Simulation summary

[GGA-PBEsol] rhombohedral In4GaP2As3 [R3m], +0.5% (11-20) biaxial strain: calculated E_gap = 0.00 eV
[r²SCAN] MoRuN2 [P3m1], at 20 GPa: a-axis lattice constant = 2.826 Å, lattice parameter c = 11.05 Å, density = 9.777 g/cm^3, mean nearest-neighbour distance = 2.055 Å, smallest first-neighbour distance of nitrogen = 1.964 Å, first-shell N bond distance (max.) = 2.243 Å
[GGA-PBEsol] rhombohedral TiCr3O6 [R3]: mean density of states in a window of roughly ±0.2 eV centred on E_F = 0.379 states/eV per atom, electron spin polarization in an energy window around E_F = -99.75 %, maximum site-projected spin moment = 2.164 μ_B
[PET-OMat-S+D3(BJ) (machine-learned potential)] cubic Y4Sb2Te3 [P-43m]: volume = 39.1 Å3/atom
[DFT-LDA] orthorhombic MnWCoNi [Fmmm], +1.5% (001) biaxial strain: total density of states (TDOS) at E_F = 1.314 states/eV per atom, E(ε) − E(0) = 9.006 meV atom⁻¹, mean biaxial stress (tension positive) = 8.645 GPa
[LAK] orthorhombic TiO2 [Pca21], keeping the ZrO2 lattice: calculated minimum direct energy gap = 2.647 eV [observed: unstrained TiO2 (anatase, I41/amd): smallest direct gap 3.5 eV]
[GGA-PBE] CuPt-ordered Ga2PAs: m_e* = 0.09 m_0
[LAK] cubic Zr4C3N [Pm-3m]: mean density of states in a window of roughly ±0.2 eV centred on E_F = 0.167 states/eV per atom
[HSE06@PBE] periclase (MgO), +2.4% (111) biaxial strain: calculated E_gap = 5.69 eV [observed: unstrained MgO (Fm-3m): band gap 8.0 eV (probably optical gap)]
[vdW-DF-C09] orthorhombic FeSb2 [Pnnm]: volume = 19.8 Å3/atom [observed: volume 20.32 Å³/atom (diffraction)]
[GGA-PBEsol] trigonal TaNbMo2P4 [P3m1], +5.4% shear deformation between [1-100] and [0001]: mean density of states in a window of roughly ±0.2 eV centred on E_F = 0.456 states/eV per atom, E(ε) − E(0) = 26.37 meV atom⁻¹, shearing stress (τ) = 10.35 GPa
[GGA-PBE] monoclinic Fe6Co2PtNi3 [Pm], +2.4% (001) biaxial strain: volume = 11.9 Å3/atom
[rigid-ion Morse (force field)] MgZn7O8 [Pm], +1.6% biaxial strain in the (010) plane: volume = 11.8 Å3/atom
[r²SCAN] CoNiPAs [Pmm2]: volume = 12.9 Å3/atom
[Tersoff (force field)] wurtzite GaN, +3% (0001) biaxial strain: E(ε) − E(0) = 25.81 meV atom⁻¹, mean biaxial stress (tension positive) = 11.68 GPa
[optB86b-vdW] hexagonal RuBC [P63mc]: mean density of states in a window of roughly ±0.2 eV centred on E_F = 0.582 states/eV per atom